We ran Boltzmann equation in PET-MAD, on a structure that the potential relaxed and DFT didn't on GaAlB2O6 [R-3] (temperature: 300) and found that its mean lattice thermal conductivity at 300 K by the Boltzmann equation in a learned potential is 18.18 W/(m K), its lattice thermal conductivity in its best direction at 300 K by the Boltzmann equation in a learned potential is 18.33 W/(m K), its lattice thermal conductivity in its worst direction at 300 K by the Boltzmann equation in a learned potential is 17.87 W/(m K), its ratio of the best direction's lattice thermal conductivity to the worst's at 300 K by the Boltzmann equation in a learned potential is 1.03, its mean lattice thermal conductivity with one isotope of each element at 300 K by the Boltzmann equation in a learned potential is 18.52 W/(m K) and its mean width of the phonons, as a share of their frequency, at 300 K by the Boltzmann equation in a learned potential is 0.90 %.

When Gd2Fe3Ni7(11-20) [R3m, No. 160] is calculated with DFT-r2SCAN (remark: perhaps lowered by a distortion), the surface energy is 1.79 J/m².

When Ni4Si [I4/m, No. 87] is calculated with DFT-r2SCAN, the density is 8.37 g/cm³, the energy above competing phases is 57 meV/atom, the cohesive energy is 4.95 eV/atom and the states at Fermi level is 0.88 per eV per atom.

We ran r2SCAN+DMFT at 600 K on Mg2RhIrO6 [R3, No. 146] (double counting: following, bands: r2scan, kelvin: 600) (remark: with mostly assumed scattering) and found that its paramagnet's electronic thermal conductivity at 600 K by DMFT is 6.2 W/(m K).

When HgCd2ZnSb4 [Pc, No. 7] is calculated with DFT-HSE06, the formation energy is -0.07 eV per atom.

We ran DFT-HSE06 on Be2Ge5N8 [C2/m] and found that its calculated band gap is 3.91 eV.

When Li3Mn3Sn2 [Cmmm, No. 65] is calculated with DFT-r2SCAN, the formation energy is -0.21 eV per atom.

We ran r2SCAN+rVV10 on Ba(IO3)2·H2O [C2/c, No. 15] and found that its volume is 14.5 Å³ per atom. When it is measured, the volume is 14.91 Å³/atom (diffraction).